Compound, Space group, experiment, Functional, Remark, Mean atomic volume [Å^3/atom]
Zr₂SnGeSi₂N₈, Pm, -, MACE-MPA-0 (machine-learned potential), -, 14.0
Fe₃Co₂Pd, P4/mmm, -, PBE, -, 12.3
SiP₂O₇, P2₁/c, SiP2O7 (P63): volume 11.48 Å³/atom (diffraction), PBEsol, -, 9.5
Ga₂Al₂P₃Cl₃, C2, -, PET-OMat-S (machine-learned potential), -, 20.8
Ta₃Ge₄Si₂, C2, -, PBEsol, -, 15.3
In2CTe, R3m, -, PBE, -, 25.7
VMnSi4, C2/m, -, PBEsol, -, 11.8
GeSb₂STe₃, R3m, -, LDA, -, 27.5
ZnGeN₂, P2₁/c, ZnGeN2 (Pna21): volume 11.40 Å³/atom (diffraction), PBE, -, 12.4
Zr2Ti2VN5, Immm, -, PET-OMat-S (machine-learned potential), not the ground state, 10.6
wurtzite CdTe, P63mc, CdTe (F-43m): volume 34.01 Å³/atom (diffraction), r2SCAN+D4, -, 34.8
Sn3Ge6Se4S2Te3, Cm, -, PET-OMAD-S (machine-learned potential), -, 24.3
B2 NiAl, Pm3̄m, volume 11.96 Å³/atom (diffraction), LDA, -, 11.4
MnFeO₂, I4₁/amd, -, PET-OMat-S (machine-learned potential), -, 11.1
InGa₂As₃, P3m1, -, SevenNet-l3i5 (machine-learned potential), -, 25.7
RuPt₃Ni₂, C2/m, -, PBEsol, -, 13.4
GaLuIn₂O₆, R3, -, PBE+D3, -, 12.5
CuNiZn₂Al₈, P422, -, PBEsol, -, 14.9
ZrBr4, P2/c, -, PET-OMAD-S+D3(BJ) (machine-learned potential), -, 29.5
Ge₃Si₃N₈, R3̄m, -, r2SCAN, -, 9.1
TiNiGe, Pnma, -, LDA, -, 13.0
Mo₂WO₉, Cmmm, -, PET-OMat-S (machine-learned potential), -, 15.3
Ga₃Al₂InN₆, P31m, -, r2SCAN+rVV10, -, 11.6
Ti₅Te₂Se₂, C2/m, -, PBEsol, -, 18.9
hexagonal CsCdBr₃, -, "CsCdBr3 (P63mc): volume 34.87 Å³/atom (293 K, diffraction)", r2SCAN, -, 35.2
LuAsO4, I41/amd, volume 12.53 Å³/atom (diffraction), PET-OMat-S (machine-learned potential), -, 12.8
Cd₄Hg₂Se₅S, P3m1, -, PBE, -, 29.5
YNi₂Si₂, I4/mmm, volume 14.97 Å³/atom (diffraction), PBEsol, -, 14.6
zinc-blende CuBr, -, volume 23.03 Å³/atom (diffraction), PBE, -, 23.5
Ga₃As₂Sb, Imm2, -, PBEsol, -, 24.5
HfZrNbN₃, Imm2, -, PET-OMAD-S (machine-learned potential), -, 11.2
VCoSi, Pnma, "volume 12.23 Å³/atom (293 K, diffraction)", PET-OMat-S (machine-learned potential), -, 12.1